Calculated properties

HSE12 run on tetragonal GaAl2As3 [I-4m2, No. 119] finished: calculated direct gap Eg,dir = 2.391 eV
PET-OMAD-S (machine-learned potential) run on monoclinic Y2SnSe4 [C2/m, No. 12] finished: enthalpy of formation = -1.44 eV per atom
r2SCAN meta-GGA run on tetragonal CaPdNiP2 [I-4m2, No. 119], +1.2% uniaxial strain along [001] (remark: without LO-TO splitting) finished: highest optical phonon frequency at Γ = 387 cm-1
HSE06 hybrid DFT run on trigonal TaTi2SiC4 [P3m1, No. 156], -2.4% uniaxial strain along [0001], other dimensions held finished: DOS within ~0.2 eV of EF = 0.191 states/eV per atom, strain energy = 7.090 meV/atom, σ_uniaxial (tensile > 0) = -7.513 GPa
DFT (PBEsol) run on trigonal Hg3SSe2 [P3m1, No. 156], -1.6% uniaxial strain along [11-20] finished: lowest zone-center optical phonon frequency (negative if imaginary) = 16.03 cm-1
r2SCAN meta-GGA run on hexagonal rubidium dichloroiodide [P63/mmc, No. 194] finished: volume per atom = 47.0 Å3/atom
r2SCAN meta-GGA run on tetragonal Sr2Fe2OS2Cl2 [I4/mmm, No. 139], +2% uniaxial strain along [001], other dimensions held finished: DOS within ~0.2 eV of EF = 0.316 states/eV per atom, spin polarisation in the vicinity of the Fermi level = -99.97 %, maximum local spin moment = 3.507 μB, strain energy = 2.236 meV/atom, σ_uniaxial (tensile > 0) = 1.815 GPa
r2SCAN meta-GGA run on tetragonal SnSi2 [I-4m2, No. 119], +2% biaxial strain in the (001) plane finished: strain energy = 7.708 meV/atom, average in-plane stress (tensile positive) = 2.444 GPa
r2SCAN meta-GGA run on monoclinic La2InSbTe6 [Cm, No. 8] (remark: doubtful: it includes the strain energy of another functional's geometry) finished: enthalpy of formation = -0.98 eV per atom
PET-OMAD-S (machine-learned potential) run on c-boron arsenide, at 3 GPa finished: volume per atom = 13.3 Å3/atom [experimental value: BAs (F-43m) at ambient pressure: volume 13.63 Å³/atom (diffraction)]
r2SCAN meta-GGA run on tetragonal AgHg2AlTe4 [I-42m, No. 121], at 3 GPa finished: lowest zone-center optical phonon frequency (negative if imaginary) = 12.65 cm-1
TM run on orthorhombic ScAuC2 [Amm2, No. 38] finished: DOS within ~0.2 eV of EF = 0.365 states/eV per atom, mean carrier speed at the Fermi energy = 4.134 10⁵ m/s